When tetragonal HfPtPdCu in I-4m2, tetragonal is calculated with r2SCAN meta-GGA, the volume is 15.4 Å³/atom.

We ran r2SCAN meta-GGA on La3NiSn in P63/mmc and found that its volume is 28.6 Å³/atom.

When Cu2MnSiS4 in I-42m is calculated with HSE06 hybrid DFT, the volume is 18.8 Å³/atom.

When orthorhombic TiCoCu2 in Fmmm, orthorhombic is calculated with r2SCAN meta-GGA, the volume is 11.9 Å³/atom.

We ran MACE-MPA-0 (machine-learned potential) on tetragonal Fe2Ir2Mn2AlGa in P-4m2, tetragonal and found that its volume is 13.5 Å³/atom.

When ε-InSe in P-6m2 is calculated with r²SCAN+D3(BJ), the volume is 29.6 Å³/atom.

When monoclinic Hf4Ti2SiGe3 in Cm, monoclinic is calculated with HSE06 hybrid DFT, the volume is 18.0 Å³/atom.

When tetragonal TiRuPtAl in P4mm, tetragonal is calculated with DFT (PBEsol), the volume is 14.2 Å³/atom.

We ran HSE06 hybrid DFT on tetragonal BaSr3Bi2S in I4mm, tetragonal and found that its volume is 39.0 Å³/atom.

We ran DFT (PBEsol) on TaNbAu4 in Cmmm and found that its volume is 16.8 Å³/atom.

We ran DFT (PBEsol) on HoPd2Si2 in I4/mmm and found that its volume is 16.7 Å³/atom. In experiments on it, the volume is 17.34 Å³/atom (diffraction).

We ran SevenNet-l3i5 (machine-learned potential) on monoclinic Pd2AgSn in C2/m, monoclinic and found that its volume is 17.3 Å³/atom.

We ran r2SCAN meta-GGA on rhombohedral CsTcF6 in R-3m, rhombohedral and found that its volume is 18.1 Å³/atom.

We ran HSE06 hybrid DFT on triclinic CaScMg4Cu4 in P-1, triclinic and found that its volume is 20.4 Å³/atom.

When hexagonal YFe6Si6 in P6/mmm, hexagonal is calculated with PET-OMat-S (machine-learned potential), the volume is 12.7 Å³/atom.

We ran r2SCAN meta-GGA on orthorhombic Hf3Co2Ge3 in Cmcm, orthorhombic and found that its volume is 15.8 Å³/atom.

When tetragonal IrNi in I4_1/amd, tetragonal is calculated with PET-OMat-S (machine-learned potential), the volume is 12.7 Å³/atom.

When BaCu2S2 in Pnma is calculated with SevenNet-l3i5+D3(BJ) (machine-learned potential), the volume is 18.6 Å³/atom. Experiment gives it a volume of 19.51 Å³/atom (diffraction).

When orthorhombic La2Ni3PtSi2Ge2 in I2_12_12_1, orthorhombic is calculated with r²SCAN+rVV10, the volume is 16.9 Å³/atom.

We ran PET-MAD-S 1.6 (machine-learned potential) on orthorhombic RbAu2PSe4 in I222, orthorhombic and found that its volume is 29.3 Å³/atom.

We ran SG4 on tetragonal Ca2Cu3InSn4 in P-4m2, tetragonal and found that its volume is 22.0 Å³/atom.

We ran DFT (PBEsol) on monoclinic Ti3SiGe5 in C2, monoclinic and found that its volume is 15.2 Å³/atom.

We ran DFT (PBEsol) on orthorhombic V5Ni in Cmmm, orthorhombic and found that its volume is 12.4 Å³/atom.

When tetragonal TaW2Mo5 in I4/mmm, tetragonal is calculated with TM, the volume is 15.9 Å³/atom.